Computed values

Within r2SCAN+U, Cl (Cmce) (spin polarisation off) is found to have a volume of 27.9 Å³ per atom. Experimentally, Cl (Cmce) has a volume of 27.53 Å³/atom (22 K, diffraction). ZnTaO3F (P21) was studied in HSE06 hybrid DFT, where its theoretical E_g equals 5.32 eV. ZrNbF6 (Fm-3m) was studied in r2SCAN meta-GGA, where its theoretical E_g equals 1.13 eV. Within r2SCAN+rVV10, Tl2YCuTe3 (P63/mmc) is found to have a theoretical lowest direct bandgap of 1.33 eV. CuInI2 (I4/mcm) was studied in HSE06 hybrid DFT, where its net magnetization equals 0.00 Bohr magnetons per atom. Within r2SCAN+rVV10, KAt (Pm-3m) is found to have a volume of 41.3 Å³ per atom. KInTe2 (I4/mcm) was studied in r2SCAN+rVV10, where its volumetric mass density equals 5.01 g/cc and its cohesive energy E_c equals 3.03 eV atom⁻¹. K2Tl4Cu3Cl10 (Pmm2) was studied in r2SCAN meta-GGA, where its volume equals 25.7 Å³ per atom. Within r2SCAN meta-GGA, TlCa2SbTe4 (R3m) is found to have a net magnetization of 0.00 Bohr magnetons per atom. Within r2SCAN meta-GGA, Ti3CoB2 (P3m1) is found to have a volume of 12.1 Å³ per atom. KPt2S3 (R-3m) was studied in r2SCAN+rVV10, where its volume equals 22.5 Å³ per atom. In the lab, it shows a volume of 22.63 Å³/atom (diffraction). GdPt2B (P6222) was studied in r2SCAN meta-GGA, where its volume equals 16.5 Å³ per atom. Within DFT (PBE), CoPt3 (P63/mmc) is found to have a volumetric mass density of 18.17 g/cc, an energy relative to the most stable decomposition products of 46 meV per atom, a cohesive energy E_c of 5.42 eV atom⁻¹ and a N(E_F) of 1.60 per eV per atom. Within r2SCAN+U, β-LiFeO2 is found to have a net magnetization of 0.00 Bohr magnetons per atom. FeVO2F4 (Pc) was studied in DFT (PBE), where its volume equals 13.8 Å³ per atom. CoScAc2O6 (Fm-3m) was studied in r2SCAN+U, where its ΔE_f equals -3.24 eV atom⁻¹. NaCrBr3 (Pnma) was studied in r2SCAN+rVV10, where its maximum local magnetic moment equals 3.57 Bohr magnetons, its magnetisation μ_0M equals 0.37 T and its E(lowest non-FM order) − E(FM) equals 17 meV per magnetic atom. Within r2SCAN meta-GGA, BaRhPd4As3 (Cmcm) is found to have a ΔE_f of -0.68 eV atom⁻¹. Within r2SCAN meta-GGA, Tl2Fe3O3(AsO4)2 (C2) (remark: the magnetic order is undecided) is found to have a net magnetization of 0.00 Bohr magnetons per atom. Lu9Zr4Rh4Sb13 (Cm) was studied in a learned potential, on a structure that the potential relaxed and DFT didn't, where its V_MLIP (MLIP-relaxed geometry, not DFT-relaxed) equals 24.83 Å³ per atom, its energy of formation ΔE_f from a machine-learned interatomic potential at the geometry optimized with that potential rather than DFT equals -1.109 eV atom⁻¹ and its ML-potential decomposition energy (negative if stable, structure relaxed by the potential and not by DFT) equals 60 meV per atom. NaPbO(OH) (P4/nmm) was studied in r2SCAN+rVV10, where its theoretical lowest direct bandgap equals 2.57 eV. Within HSE06 hybrid DFT, SnClF3 (P4/nmm) is found to have a theoretical E_g of 3.95 eV. Within DFT (PBE), SrPd2AuSb (P4/nmm) is found to have a volumetric mass density of 8.97 g/cc, an energy relative to the most stable decomposition products of 40 meV per atom, a cohesive energy E_c of 3.58 eV atom⁻¹ and a N(E_F) of 0.51 per eV per atom. CsAu3Se2 (P-3m1) was studied in r2SCAN+rVV10, where its volumetric mass density equals 8.33 g/cc, its energy relative to the most stable decomposition products equals -1 meV per atom and its cohesive energy E_c equals 3.41 eV atom⁻¹.